{"compound": "actinium(III) chloride", "space_group": "P63/m, #176", "method": "r²SCAN+rVV10", "atomic volume [Å³/atom]": 29, "experimental value": "volume = 28.74 Å³/atom (diffraction)"}
{"compound": "thallium dysprosium sulfide TlDyS2", "space_group": "R-3m, #166", "method": "HSE06 hybrid DFT", "remark": "4f moments left out", "total magnetic moment per atom [Bohr magnetons per atom]": 0.0}
{"compound": "dimolybdenum trioxide", "space_group": "Pbca, #61", "method": "r²SCAN+U", "B0 [GPa]": 203}
{"compound": "Zr12CsGe12Sb8Te4", "space_group": "Fmmm, #69", "method": "r²SCAN+rVV10", "formation energy per atom [eV/atom]": -0.8}
{"compound": "BaSrTiO4", "space_group": "P4/nmm", "method": "r2SCAN meta-GGA", "atomic volume [Å³/atom]": 14}
{"compound": "calcium iridium germanide CaIrGe", "space_group": "P4/nmm, #129", "method": "r2SCAN meta-GGA", "calculated electronic band gap [eV]": 0.0}
{"compound": "Bi2Sb2S3", "space_group": "R-3m, #166", "method": "r²SCAN+rVV10", "formation energy per atom [eV/atom]": -0.3}
{"compound": "Li-Hf-Al compound LiHf3Al2", "space_group": "Fd-3m, #227", "method": "r2SCAN meta-GGA", "density ρ [g/cc]": 8.91, "formation energy ΔEcp relative to the most competing phases [meV per atom]": 141, "cohesive energy (E_coh) [eV/atom]": 4.89, "Fermi-level density of states [per eV per atom]": 0.99}
{"compound": "potassium lithium magnesium telluride KLiMgTe2", "space_group": "I-4m2, #119", "method": "HSE06 hybrid DFT", "calculated direct gap Eg^dir [eV]": 3.15}
{"compound": "PdHfF8", "space_group": "C2/c", "method": "r²SCAN+rVV10", "density ρ [g/cc]": 5.80, "formation energy ΔEcp relative to the most competing phases [meV per atom]": 92, "cohesive energy (E_coh) [eV/atom]": 4.48}
{"compound": "Ba2Y2C5N10", "space_group": "C2/m, #12", "method": "DFT (PBEsol)", "atomic volume [Å³/atom]": 15}
{"compound": "Mg7Zn5O12", "space_group": "P4/mmm", "method": "HSE06 with spin-orbit coupling where it matters, over all directions", "average electron effective mass [m_e]": 0.30}